Simulation summary

HSE06+D3 run on triclinic C11H12FIN4O3 (P1) finished: lattice parameter along the a axis = 5.564 angstrom, length of lattice vector b = 6.891 angstrom, unit-cell edge length c = 9.023 angstrom, crystal density = 2.019 g/cc, mean nearest-neighbor separation = 1.175 angstrom; vs expt.: a = 5.26, b = 7.157, c = 9.013 Å (single crystal, 293 K, single-crystal X-ray diffraction, on the paper's own axes)
r²SCAN run on trigonal AlIn5N4P2 (P3m1), [11-20] axis strained uniaxially by -1% finished: lattice parameter along the a axis = 3.663 angstrom, unit-cell edge length c = 18.32 angstrom, crystal density = 5.650 g/cc, mean nearest-neighbor separation = 2.165 angstrom, shortest N–neighbor distance in the first coordination shell = 1.854 angstrom, maximum distance from N to its first-shell neighbors = 2.216 angstrom
r²SCAN run on rhombohedral MoV2TaO6 (R3), biaxially strained by +0.8% in the (0001) plane finished: lattice parameter along the a axis = 5.021 angstrom, unit-cell edge length c = 14.81 angstrom, crystal density = 7.315 g/cc, mean nearest-neighbor separation = 2.020 angstrom, shortest Ta–neighbor distance in the first coordination shell = 2.031 angstrom, maximum distance from Ta to its first-shell neighbors = 2.106 angstrom
r²SCAN+D3(BJ) run on monoclinic C2H4N2S2 (P21/c), at 2 GPa finished: lattice parameter along the a axis = 3.707 angstrom, length of lattice vector b = 7.480 angstrom, unit-cell edge length c = 8.057 angstrom, crystal density = 1.839 g/cc, mean nearest-neighbor separation = 1.179 angstrom, shortest N–neighbor distance in the first coordination shell = 1.032 angstrom
r²SCAN run on orthorhombic SnSi2O6 (C222), biaxially strained by +1.2% in the (001) plane finished: lattice parameter along the a axis = 5.251 angstrom, length of lattice vector b = 9.669 angstrom, unit-cell edge length c = 5.775 angstrom, crystal density = 3.068 g/cc, mean nearest-neighbor separation = 1.649 angstrom, shortest O–neighbor distance in the first coordination shell = 1.612 angstrom
r²SCAN run on tetragonal ZnPt3Sr2Ge4 (P-4m2) finished: lattice parameter along the a axis = 4.401 angstrom, unit-cell edge length c = 10.20 angstrom, crystal density = 9.385 g/cc, mean nearest-neighbor separation = 2.696 angstrom
GGA-PBEsol run on monoclinic CrRbI3 (C2/m), ferromagnetic finished: lattice parameter along the a axis = 13.63 angstrom, length of lattice vector b = 7.876 angstrom, unit-cell edge length c = 6.718 angstrom, crystal density = 4.787 g/cc, mean nearest-neighbor separation = 2.986 angstrom, cell angle beta (conventional cell) = 94.66 deg
GGA-PBEsol run on cubic Rh2Eu (Fd-3m) finished: lattice parameter along the a axis = 7.507 angstrom, crystal density = 11.24 g/cc, mean nearest-neighbor separation = 2.807 angstrom, shortest Eu–neighbor distance in the first coordination shell = 3.112 angstrom, maximum distance from Eu to its first-shell neighbors = 3.251 angstrom; vs expt.: a = 7.522 Å (diffraction)